Computed values

We ran PBEsol on VW3Ge2Si6 (Cm) and found that its lattice parameter a is 7.895 angstrom, its b is 4.544 angstrom, its cell length c is 9.085 angstrom, its density is 9.336 g/cc, its mean nearest-neighbour (NN) spacing is 2.586 angstrom and its lattice parameter β (conventional cell) is 90.05 deg. When RuCu2Al6 (P-3m1) is calculated with PBEsol, the lattice parameter a is 4.039 angstrom, the cell length c is 10.25 angstrom, the density is 4.472 g/cc and the mean nearest-neighbour (NN) spacing is 2.486 angstrom. When TiRh (P4/mmm) (+3.6% isotropic strain within the (001) plane) is calculated with r2SCAN, the lattice parameter a is 3.047 angstrom, the cell length c is 3.217 angstrom, the density is 8.383 g/cc, the mean nearest-neighbour (NN) spacing is 2.689 angstrom, the shortest Rh nearest-neighbour distance is 2.689 angstrom and the maximum distance from Rh to its first-shell neighbors is 3.047 angstrom. As measured, unstrained TiRh (phase not stated) has a density of 8.31 g/cm³. As measured, unstrained TiRh (tetragonally distorted CsCl type, P4/mmm) has a = 2.95, c = 3.36 Å. When BaPbTi2O6 (P4/mmm) is calculated with PBEsol, the lattice parameter a is 3.947 angstrom, the cell length c is 7.881 angstrom, the density is 7.254 g/cc and the mean nearest-neighbour (NN) spacing is 2.129 angstrom. We ran PBEsol on BiVO4 (P4/nbm) and found that its lattice parameter a is 5.586 angstrom, its cell length c is 4.796 angstrom, its density is 7.189 g/cc, its mean nearest-neighbour (NN) spacing is 1.851 angstrom, its shortest Bi nearest-neighbour distance is 2.444 angstrom and its maximum distance from Bi to its first-shell neighbors is 2.444 angstrom. Experimentally, BiVO4 (pucherite, Pbcn) has a density of 6.57 g/cm³ (calculated from X-ray cell). We ran PBE on Sr2H3I (P-3m1) (+1% uniaxial strain along [1-100]) and found that its lattice parameter a is 4.276 angstrom, its cell length c is 7.708 angstrom, its density is 4.182 g/cc, its mean nearest-neighbour (NN) spacing is 2.676 angstrom, its shortest Sr nearest-neighbour distance is 2.469 angstrom and its maximum distance from Sr to its first-shell neighbors is 2.484 angstrom. Experiment gives unstrained Sr2H3I (P-3m1) a = 4.26, c = 7.749 Å. We ran PBEsol on MnOTe (Imm2) (+1% isotropic strain within the (001) plane) and found that its lattice parameter a is 6.949 angstrom, its b is 6.949 angstrom, its cell length c is 9.476 angstrom, its density is 5.764 g/cc, its mean nearest-neighbour (NN) spacing is 2.160 angstrom and its shortest Te nearest-neighbour distance is 2.676 angstrom. In the lab, unstrained MnOTe (phase not stated) shows a density of 5.08 g/cm³ (powder). We ran r2SCAN on LiMgAuSn (F-43m) and found that its lattice parameter a is 6.626 angstrom, its density is 7.922 g/cc and its mean nearest-neighbour (NN) spacing is 2.869 angstrom. Measurements on LiMgAuSn (F-43m) find a = 6.465 Å (diffraction). We ran PBEsol on Ag2TaNbO6 (R3) and found that its lattice parameter a is 5.479 angstrom, its cell length c is 13.83 angstrom, its density is 8.115 g/cc, its mean nearest-neighbour (NN) spacing is 2.012 angstrom, its shortest Ag nearest-neighbour distance is 2.354 angstrom and its maximum distance from Ag to its first-shell neighbors is 2.362 angstrom. We ran r2SCAN on GeC3O8 (C2) and found that its lattice parameter a is 5.920 angstrom, its b is 5.906 angstrom, its cell length c is 6.081 angstrom, its density is 3.697 g/cc, its mean nearest-neighbour (NN) spacing is 1.405 angstrom and its lattice parameter β (conventional cell) is 90.08 deg. When HfNb2CN2 (Imm2) (under uniaxial strain of +1.2% in the [010] direction) is calculated with PBEsol, the lattice parameter a is 3.132 angstrom, the b is 4.455 angstrom, the cell length c is 9.535 angstrom, the density is 10.09 g/cc, the mean nearest-neighbour (NN) spacing is 2.202 angstrom and the shortest C nearest-neighbour distance is 2.174 angstrom. When WMoN2 (P3m1) (-1% isotropic strain within the (0001) plane) is calculated with PBE, the lattice parameter a is 5.675 angstrom, the cell length c is 5.757 angstrom, the density is 12.73 g/cc, the mean nearest-neighbour (NN) spacing is 2.154 angstrom, the shortest N nearest-neighbour distance is 2.137 angstrom and the maximum distance from N to its first-shell neighbors is 2.229 angstrom.